Calculated properties

TiPd (space group P4/nmm) | PBEsol | lowest optical phonon frequency at Γ (imaginary shown as negative) 127.2 cm-1
chalcopyrite silver indium ditelluride | r2SCAN (remark: without LO-TO splitting) | top zone-centre optical mode 164 cm-1; vs lab value: highest zone-centre phonon 168 cm⁻¹ (far-infrared reflectivity)
SrIrCuZn (space group R3m) | PBEsol | resistivity ρ at 300 K 18.7 micro-ohm cm
SnPbSi2O8 (space group C2/m) | r2SCAN | lowest optical phonon frequency at Γ (imaginary shown as negative) 96.42 cm-1